1. Gd1 K1 O8 W2 (C2/c, No. 15): r2SCAN+U enthalpy of formation -2.7 eV per atom
2. Hf1 In3 Pd4 (I4/mmm, No. 139): r²SCAN magnetic moment per atom 0.0 μ_B/atom
3. Zr2AlC MAX phase (P63/mmc), interstitial Cl: r²SCAN (remark: with one Al atom pushed out of its site) relaxation volume of one Cl interstitial 1.7 Å3
4. Sr5La6Nb4O24 (C2/c): HSE06 enthalpy of formation -3.2 eV per atom
5. Ba1 Bi1 Lu1 O6 Sr1 (Pc, No. 7), (010) face: r2SCAN+rVV10 γ_surf 1.4 J m-2
6. Fe3IrSi4 (R3): r²SCAN compression modulus 195 GPa
7. Mo1 Sc1 (Fd-3m, No. 227), (100) face: r²SCAN γ_surf 1.5 J m-2
8. Cu1 N16 Pt7 (R-3, No. 148): r²SCAN calculated density 12.31 g/cc, decomposition energy (negative if stable) 452 meV atom⁻¹, cohesive energy E_c 4.60 eV per atom, density of states at the Fermi energy 0.14 per eV per atom
9. CuMg2GaS4 (I-42m): r2SCAN+U, scaled to measurement Mn²⁺ emission energy (r2SCAN+U) 2.12 eV
10. ZrTi2Ge (P42/n): r2SCAN+rVV10 magnetic moment per atom 0.0 μ_B/atom
11. As2 Cu9 S12 Sb1 (I-42m, No. 121), (116) face: r²SCAN γ_surf 0.3 J m-2
12. O40 Sc15 Sr16 Tl1 (Cm, No. 8): r²SCAN magnetic moment per atom 0.0 μ_B/atom
13. Bi4 Dy5 Te1 (I4/m, No. 87): r2SCAN+rVV10 crystal elongation from the Wulff construction 1, flatness of the Wulff construction 1.001, surface energy weighted by Wulff facet area fractions 0.68 J m-2, ΔE_f (5 nm particle) -1.046 eV per atom, sphericity (Wulff construction) 0.81
14. Sc2Si3O9 (P63/mcm): r²SCAN V/N 12 Å³/atom
15. Na1 O8 Ta3 (C2/c, No. 15): DD-r2SCANH with spin-orbit coupling computed electronic band gap 5.8 eV
16. Ba8Ge7O20(CO4) (P1): HSE06 magnetic moment per atom 0.0 μ_B/atom
17. Mo2N (I41/amd), (001) surface: r2SCAN+rVV10 γ_surf 2.3 J m-2
18. Pd4 W1 (R-3m, No. 166): r²SCAN compression modulus 209 GPa
19. Li4 O5 Sc2 (R3m, No. 160): r²SCAN V/N 10 Å³/atom
20. La4Bi3Se (P2/c): r2SCAN+rVV10 shear modulus G 32 GPa, Young's modulus E 82 GPa
21. Cu3 K1 Te2 (C2/m, No. 12): r2SCAN+rVV10 enthalpy of formation -0.4 eV per atom
22. ordered Sn0.75Ge0.25O2 (Immm, No. 71), Sb dopant on a Sn site (Sb_Sn): a hydrogen-like model (on r2SCAN's band mass) (remark: a hydrogen-like estimate) position of the defect's donor level below E_CBM 0.02 eV, deepest defect energy level (above the VBM or below the CBM, whichever is closer) 0.02 eV
23. Ce1 Ni1 Pb1 (Pnma, No. 62): r²SCAN transport spin polarization (negative if minority spins dominate) 0.00 %, lowest plasma frequency ω_p along any direction 1.44 eV, largest principal value of the plasma frequency tensor 2.23 eV, resistivity–mean free path product 29.2 10⁻¹⁶ Ω m², resistivity–mean free path product along the most favorable axis 19.3 10⁻¹⁶ Ω m², highest ρλ among the transport axes 51.4 10⁻¹⁶ Ω m²
24. Ge2 Ti3 (P4/mbm, No. 127), (001) face, slab: large: RPBE adsorption energy of atomic chlorine at the GGA-RPBE level -2.87 eV
25. In2Te5(I) (Cc, No. 9): HSE06 computed direct band gap 1.60 eV, bandgap calculated with spin–orbit coupling (SOC) 1.21 eV
26. K2TiTeS2 (Cmcm): r2SCAN+rVV10 calculated density 3.12 g/cc, decomposition energy (negative if stable) -22 meV atom⁻¹, cohesive energy E_c 4.04 eV per atom
27. Ba2 Cu2 O3 (C2/m, No. 12), (110) face: r²SCAN γ_surf 0.5 J m-2
28. pyrite-type RuSe2: r²SCAN V/N 18 Å³/atom [lab value: volume = 17.42 Å³/atom (diffraction)]
29. Cu16 Hg7 Re1 S8 Si8 Te24 (Cm, No. 8): r2SCAN+rVV10 magnetic moment per atom 0.0 μ_B/atom
30. Ag1 Nd3 S7 Si1 (P63, No. 173): HSE06 (remark: 4f levels left out) computed electronic band gap 2.6 eV
31. CO2-I, N dopant on an O site (N_O): r2SCAN+rVV10, against HSE06's band edges (remark: relaxed again to a volume 8% smaller than its try's) deepest defect energy level (above the VBM or below the CBM, whichever is closer) 3.97 eV, position of the defect's donor level below E_CBM 8.13 eV, acceptor ionisation energy (E_A − E_V) 4.77 eV, classical capture barrier height in the configuration coordinate diagram 8.67 eV, photon energy at the acceptor emission maximum 4.25 eV
32. Li2 O3 Zr1 (C2/m, No. 12): r²SCAN enthalpy of formation -2.9 eV per atom [lab value: Li2 O3 Zr1 (C2/c): formation enthalpy = -1762 kJ/mol (298 K, Kubaschewski's thermochemical tables)]